First-principles data

Q: What does HSE06@PBE give for InAl3P2As2 [Pmm2] (at 1 GPa)?
A: The calculated minimum direct band gap is 2.022 eV.

Task: estimate the GGA-PBE result for AuCuSn8 [C222] (biaxially strained by -2.4% in the (100) plane).
Answer: length of lattice vector a 6.777 Å, cell length b 11.44 Å, c-axis lattice parameter 6.375 Å, crystal density 8.129 g/cc, avg. NN distance rNN 2.802 Å and minimum distance from Cu to its nearest neighbors 2.762 Å

Task: estimate the rigid-ion Morse (force field) result for tetragonal ZrO2 (uniaxial strain ε = -2.25% along [110]) (remark: doubtful).
Answer: volume 10.8 Å3/atom
In the lab, unstrained ZrO2 (P42/nmc) shows a volume of 11.13 Å³/atom (diffraction).

Q: What does DFT-LDA give for NiCuIn3 [P3m1]?
A: The density of states within about 0.2 eV of the Fermi energy is 0.233 states/eV per atom.

Task: estimate the LAK result for InGaN2 [P4/mmm] (remark: doubtful).
Answer: density of states within about 0.2 eV of the Fermi energy 0.045 states/eV per atom

Task: estimate the MACE-MPA-0 (machine-learned potential) result for CaZrO2Se [P4/mmm].
Answer: volume 19.1 Å3/atom

Q: What does GGA-PBEsol give for LaAlSc2O6 [R32]?
A: The volume is 12.2 Å3/atom.

Task: estimate the LAK result for In4GaAs2Sb3 [R3m].
Answer: calculated band gap Eg 0.00 eV

Q: What does PET-OMat-S (machine-learned potential) give for MnSe [R-3m] (biaxially strained by -0.75% in the (0001) plane)?
A: The volume is 19.7 Å3/atom.
When unstrained MnSe (P63mc) is measured, the volume is 24.70 Å³/atom (diffraction).

Task: estimate the GGA-PBEsol result for MgSiV2O8 [Amm2].
Answer: directionally averaged hole effective mass (harmonic mean) 2.515 m_e

Q: What does PET-OMat-S (machine-learned potential) give for InGaAlAs3 [P3m1]?
A: The Voigt–Reuss–Hill shear modulus is 31.83 GPa, the E_Hill is 80.54 GPa, the elastic stiffness constant C11 is 101.0 GPa, the elastic stiffness constant C12 is 38.15 GPa, the elastic stiffness constant C13 is 29.26 GPa and the elastic stiffness constant C33 is 119.6 GPa.

Task: estimate the PET-OMAD-S (machine-learned potential) result for hcp Cu [P63/mmc] (at 3 GPa).
Answer: lowest optical-branch frequency at the BZ center (negative for an imaginary mode) 108.2 cm^-1

Q: What does rigid-ion Morse (force field) give for Al4MgZnO8 [F-43m] (biaxially strained by -2% in the (111) plane)?
A: The strain energy per atom is 10.30 meV atom⁻¹ and the average in-plane stress (tensile positive) is -9.028 GPa.

Q: What does GGA-PBE give for Ce4AuPdCu2 [Pmmm]?
A: The volume is 21.6 Å3/atom.

Q: What does GFN1-xTB (tight binding) give for SiC [P6_3mc] (biaxially strained by +0.8% in the (0001) plane)?
A: The electron effective mass m* is 0.58 m_e.
Experiment gives unstrained SiC (phase not stated) an electron mass of 0.6 m_e.

Q: What does PBE0@PBE give for TaSbO5 [Cmcm]?
A: The calculated band gap Eg is 4.58 eV.

Q: What does GGA-PBEsol give for HgZnSe2 [P6_3mc]?
A: The elastic stiffness constant C44 is 16.93 GPa, the Poisson's ratio from the Hill-averaged bulk and shear moduli is 0.348, the longitudinal sound velocity vl (polycrystalline) is 3.434 km/s, the isotropic aggregate VS is 1.660 km/s and the elastic Debye temperature θD is 188.5 K.

Task: estimate the GFN1-xTB (tight binding) result for GeSi3 [P3m1] (biaxially strained by -2% in the (10-10) plane).
Answer: strain energy per atom 9.585 meV atom⁻¹ and average in-plane stress (tensile positive) -3.466 GPa

Task: estimate the GGA-PBEsol result for Mn2SSe [P-6m2] (under 15 GPa).
Answer: volume 12.6 Å3/atom

Task: estimate the GGA-PBEsol result for HfTiN [Cmmm].
Answer: volume 13.5 Å3/atom

Q: What does PBE0@PBE give for GaAlN2 [R3m] ([11-20] axis strained by +1.5%, remaining dimensions unchanged)?
A: The calculated minimum direct band gap is 4.509 eV.

Task: estimate the GGA-PBEsol result for CaSnPbCl6 [P312].
Answer: crystal density 3.653 g/cc, avg. NN distance rNN 2.767 Å, length of lattice vector a 7.079 Å, c-axis lattice parameter 6.061 Å and ⟨d⟩ from the Ca site to its 6 NNs 2.743 Å

Q: What does PW91 give for Hg3Bi2 [Pn-3m] (remark: doubtful)?
A: The density of states within about 0.2 eV of the Fermi energy is 0.572 states/eV per atom.

Q: What does GGA-PBE give for a sheet of InSe (+2% biaxial strain in its plane)?
A: The lowest optical-branch frequency at the BZ center (negative for an imaginary mode) is 39.10 cm^-1.